Calculated properties

chalcopyrite MgSiAs$_2$ was studied in mBEEF, where its volume equals 23 Å³/atom.
Within PBEsol+DMFT, PbVO$_2$ [No. 166] is found to have a largest lasting moment of a d shell in the paramagnet of 1.956 μB and a largest instantaneous moment of a d shell of 2.164 μB.
MnFr$_2$I$_2$Cl$_4$ [No. 139] was studied in r2SCAN+SOC, where its largest spin moment on one atom equals 3.379 μB and its largest orbital moment on one atom, in size equals 0.015 μB.
CSi$_4$ [No. 74] was studied in DFT (PBEsol), where its volume equals 16 Å³/atom.
Ti$_4$PAsBiSb [No. 10] ((001) biaxial strain, ε = +3%) was studied in MACE-MPA-0 (machine-learned potential), where its volume equals 20 Å³/atom.
Within HSE06 hybrid DFT, ilmenite TiNiO$_3$ (ε_[1-100] = +1.5%, uniaxial) (remark: not the ground state) is found to have a mean transverse strain of -0.485 %.
Within r2SCAN+rVV10, AuLaSrSTe$_2$ [No. 63] is found to have a formation energy of -1.6 eV/atom.
RuYLa$_2$Ca [No. 123] (constrained to the SrLa$_2$YRu lattice) was studied in DFT (PBEsol), where its calculated band gap equals 0.0 eV.
Within r2SCAN+rVV10, bcc W is found to have a density of states within about 0.2 eV of the Fermi level of 0.398 states/eV per atom, a mean Fermi velocity of 8.735 10⁵ m/s, a Drude plasma energy (mean over directions) of 7.704 eV and a resistivity times mean free path, ρλ (mean over directions) of 8.580 10⁻¹⁶ Ω m². When W (Im-3m) is measured, the plasma energy is 6.4 eV. When W (Im-3m) is measured, the product of resistivity and mean free path is 10.1 10⁻¹⁶ Ω m² (film, by Fuchs' model, Fuchs-Sondheimer fit of resistivity against thickness).
Within MACE-MPA-0 (machine-learned potential), Al$_2$RhRu$_2$Ti [No. 10] is found to have a volume of 14 Å³/atom.
Within PET-OMat-S (machine-learned potential), zircon-type YAsO4 [I41/amd] is found to have a volume of 14 Å³/atom. In the lab, it shows a volume of 12.40 Å³/atom (diffraction).
Mg$_3$BN$_3$ [No. 123] was studied in PET-OMAD-S (machine-learned potential), where its elastic constant C44 equals 38.60 GPa, its Poisson's ratio (Hill average) equals 0.282, its longitudinal speed of sound in a polycrystal equals 8.530 km/s, its transverse speed of sound in a polycrystal equals 4.698 km/s and its elastic Debye temperature equals 707.6 K.
Ga$_2$Al$_2$Cr [No. 69] was studied in DFT (PBEsol), where its volume equals 18 Å³/atom.
Within MACE-MPA-0 (machine-learned potential), AuYBa$_2$O$_6$ [No. 225] is found to have a formation energy of -2.2 eV/atom.
CsIF$_6$ [No. 148] ((10-10) biaxial strain, ε = -1%) was studied in DFT (PBEsol), where its volume equals 19 Å³/atom.
Within HSE06 hybrid DFT, CaBaS$_2$ [No. 166] ((0001) biaxial strain, ε = +0.8%) is found to have a lattice constant a of 4.307 Å, a lattice constant c of 20.95 Å, a density of 3.576 g/cm³, a mean distance to the nearest neighbour of 2.990 Å, a shortest distance from Ca to its first shell of neighbours of 2.937 Å and a longest distance from Ca to its first shell of neighbours of 2.937 Å.
Within WC, GaAuZr [No. 194] is found to have a density of states within about 0.2 eV of the Fermi level of 0.809 states/eV per atom.
SnLu$_2$ [No. 194] was studied in HSE06 hybrid DFT (remark: without LO-TO splitting), where its highest zone-center phonon frequency equals 145 cm-1.
BiCoS [No. 31] (+2.25% (010) biaxial strain, out-of-plane dimension fixed) was studied in HSE06 hybrid DFT (remark: without LO-TO splitting), where its highest zone-center phonon frequency equals 321 cm-1.
SnGaLiS$_4$ [No. 82] was studied in DFT (PBEsol), where its elastic constant C13 equals 26.51 GPa, its elastic constant C33 equals 46.49 GPa, its elastic constant C44 equals 26.51 GPa, its Poisson's ratio (Hill average) equals 0.260, its longitudinal speed of sound in a polycrystal equals 3.763 km/s and its transverse speed of sound in a polycrystal equals 2.145 km/s.
SnHf2SiO8 [Cmmm] was studied in HISS+SOC, where its calculated band gap equals 4.6 eV.
rock-salt MgO (applied [001]–[110] shear of +3%) was studied in DFT-LDA, where its energy relative to the unstrained cell equals 3.933 meV/atom and its shear stress equals 4.627 GPa.
Lu$_3$LaSe$_4$F$_4$ [No. 44] was studied in HSE06 hybrid DFT, where its calculated smallest direct gap equals 2.802 eV.
Within MACE-MPA-0 (machine-learned potential), Cu$_2$Pt$_3$Ba [No. 191] (remark: without LO-TO splitting) is found to have a highest zone-center phonon frequency of 207 cm-1.